Simulation summary

## Ba2Ir4In3Ga in P-4m2
PET-OMat-S (machine-learned potential) results
atomic volume: 23 A^3/atom

## Ni₂Ir₃Pd₂ in R3m
DFT-r2SCAN results
average DOS within approximately ±0.2 eV of the Fermi level: 1.205 states/eV per atom

## C₅H₇Br₂N₅ in Pnma
rVV10 results
Hill shear modulus: 6.48 GPa
Young's modulus (Voigt–Reuss–Hill average): 17.59 GPa
ν_VRH: 0.357

## SnCdF₆ in R3̄
DFT-r2SCAN results
atomic volume: 15 A^3/atom
experiment: volume 15.06 Å³/atom (diffraction)

## B20 CrGe in P213, +1.5% uniaxial strain along [111]
DFT-r2SCAN results
average DOS within approximately ±0.2 eV of the Fermi level: 0.515 states/eV per atom
spin polarization ratio near the Fermi energy: -48.77 %
largest local magnetic moment (spin contribution): 2.152 μB

## Mg₂Ge₃ in C2/m
HISS results
calculated electronic band gap: 0.0 eV

## AgScSr₂O₆ in Fm3̄m
MACE-MPA-0 (machine-learned potential) results
bulk modulus B_0: 117 GPa

## Hf2TaSe3Te3 in P3m1
DFT-HSE06 results
remark: doubtful: it includes the strain energy of another functional's geometry
enthalpy of formation: -1.0 eV per atom

## Hf2Zr2S5Te3 in Pm, -1.2% uniaxial strain along [001]
r²SCAN+D3(BJ) results
a-axis length: 6.488 angstrom
b-axis length: 3.725 angstrom
c: 12.87 angstrom
volumetric mass density: 5.800 g/cm^3
average nearest-neighbor distance: 2.621 angstrom
shortest bond length from Hf to its first coordination sphere: 2.513 angstrom

## C₁₀H₈I₂N₂Pt in C2/c, under 1.5 GPa pressure
PET-OMat-S+D3(BJ) (machine-learned potential) results
remark: doubtful: it relaxed to a cell whose proportions differ from the given one's by over 8%
atomic volume: 11 A^3/atom
experiment: C10H8I2N2Pt (C2/c) at ambient pressure: volume 13.24 Å³/atom (295 K, diffraction)

## Pd2NiSi2 in P3m1
DFT-PBEsol results
a-axis length: 3.700 angstrom
c: 12.71 angstrom
volumetric mass density: 7.224 g/cm^3
average nearest-neighbor distance: 2.395 angstrom

## Al₄Cu₃La₂Mg in P4̄m2, biaxially strained by -3.6% in the (100) plane, cell otherwise fixed
DFT-PBEsol results
average DOS within approximately ±0.2 eV of the Fermi level: 0.673 states/eV per atom
energy relative to the unstrained structure: 29.87 meV atom⁻¹
direction-averaged in-plane stress σ_ip (positive for tension): -7.636 GPa

## NbVO₅ in P4/nmm, -0.75% axial strain in the [100] direction
optB88-vdW results
remark: doubtful
average electron effective mass: 1.50 m0

## ZrCoGe in Pnma, -1% uniaxial strain along [010]
DFT-PBEsol results
atomic volume: 15 A^3/atom

## CrTeBr in R3m
DFT-HSE06 results
magnetic moment per atom: 1.0 Bohr magnetons per atom

## InMoO₄ in Cmmm
DFT (LDA) results
remark: doubtful: it includes the strain energy of another functional's geometry
enthalpy of formation: -2.0 eV per atom

## Ni₃Ru in Pm3̄m
PET-OMat-S (machine-learned potential) results
atomic volume: 12 A^3/atom

## In₃Fe₂ in P3̄m1, +1% (0001) biaxial strain
DFT-PBEsol results
average DOS within approximately ±0.2 eV of the Fermi level: 0.494 states/eV per atom
spin polarization ratio near the Fermi energy: -44.46 %
largest local magnetic moment (spin contribution): 2.297 μB
energy relative to the unstrained structure: 2.090 meV atom⁻¹
direction-averaged in-plane stress σ_ip (positive for tension): 2.113 GPa

## VCu3 in P63/mmc
DFT-PBEsol results
remark: not the ground state
elastic constant C13: 96.72 GPa
elastic constant C33: 296.5 GPa
elastic constant C44: 64.54 GPa
largest local magnetic moment (spin contribution): 1.209 μB
ν_VRH: 0.334
longitudinal wave velocity of the polycrystalline aggregate: 5.418 km s⁻¹

## SnSbAs₂ in R3m
DFT (LDA) results
elastic constant C13: 26.90 GPa
elastic constant C33: 56.55 GPa
elastic constant C44: 2.01 GPa
ν_VRH: 0.403

## InZr₂C MAX phase in P6₃/mmc
r²SCAN+SOC results
atomic volume: 18 A^3/atom

## Sn₂InAg₄Sb in I4/mmm
DFT (LDA) results
atomic volume: 22 A^3/atom

## BiInS₂ in C2/m, under 3 GPa pressure
DFT-PBEsol results
calculated electronic band gap: 0.0 eV

## EuFCl in P4/nmm, +1% axial strain in the [001] direction
PBEsol+SOC results
largest local magnetic moment (spin contribution): 6.639 μB
maximum on-site orbital magnetic moment (absolute value): 0.055 μB

## AlAuSc₂ in P4/mmm
DFT-r2SCAN results
atomic volume: 20 A^3/atom

## CoBaNaH₆ in F4̄3m
PET-OMat-S (machine-learned potential) results
lowest zone-center optical phonon frequency (negative if imaginary): 101.3 1/cm

## AuSnSb in F-43m
vdW-DF-cx results
lowest zone-center optical phonon frequency (negative if imaginary): 85.03 1/cm

## Al₆MnLa in P4/mmm, ferromagnetic
PBEsol+SOC results
average DOS within approximately ±0.4 eV of the Fermi level: 0.517 states/eV per atom
largest local magnetic moment (spin contribution): 2.484 μB
maximum on-site orbital magnetic moment (absolute value): 0.025 μB

## Al₆NiCo in R3m
PBEsol+DMFT results
highest long-lived on-site d-electron moment in the paramagnetic (PM) phase: 0.680 μB
largest instantaneous d-shell magnetic moment: 1.530 μB
quasiparticle mass enhancement: 1.607

## vacancy-ordered double perovskite Rb₂SeBr₆ in Fm3̄m, -2.4% axial strain in the [111] direction
DFT-HSE06 results
a-axis length: 10.70 angstrom
volumetric mass density: 3.954 g/cm^3
average nearest-neighbor distance: 2.824 angstrom
shortest bond length from Rb to its first coordination sphere: 3.740 angstrom
longest Rb–neighbour distance in the first coordination sphere: 3.822 angstrom
mean transverse normal strain: 0.576 %

## MoTaN in P4/nmm, +2% axial strain in the [001] direction
DFT-PBEsol results
refractive index at 589 nm: 3.392
refractive index at 193 nm: 1.410

## rutile GeO₂ in P4₂/mnm, -0.5% axial strain in the [100] direction
DFT-PBEsol results
remark: without LO-TO splitting
maximum zone-center phonon frequency (no LO-TO splitting): 820 1/cm
experiment: unstrained GeO2 (rutile, P42/mnm): highest zone-centre phonon 870 cm⁻¹ (single crystal, nonpolarized backscattering Raman)